{"compound": "orthorhombic platinum(IV) selenide", "space_group": "Pnnm", "lab value": "PtSe2 (P-3m1): volume = 20.18 Å³/atom (diffraction)", "method": "r²SCAN+SOC", "atomic volume [A^3/atom]": 21.0}
{"compound": "Pd5Zn4Al", "space_group": "P4/mmm", "method": "optB88-vdW", "electronic DOS in a window of about ±0.2 eV centered on the Fermi energy [states/eV per atom]": 0.336}
{"compound": "orthorhombic Ta5WRu6", "space_group": "Immm", "method": "hybrid DFT (HSE06)", "electronic DOS in a window of about ±0.4 eV centered on the Fermi energy [states/eV per atom]": 0.397}
{"compound": "orthorhombic strontium tin oxide", "space_group": "Imma", "method": "WC", "average electron effective mass [mₑ]": 0.33}